Formula, Symmetry, Functional, Calculated E_gap [eV], measured
InBF4, R3m, GW (G0W0@r²SCAN), 8.01, -
Ga3BO6, Cm, DFT (r2SCAN), 4.08, -
lithium metagermanate (Li2GeO3), Cmc21, hybrid DFT (HSE06), 5.67, optical gap = 6.0 eV
CdSnF6, R-3, DD-r²SCANH with spin-orbit coupling, 9.72, -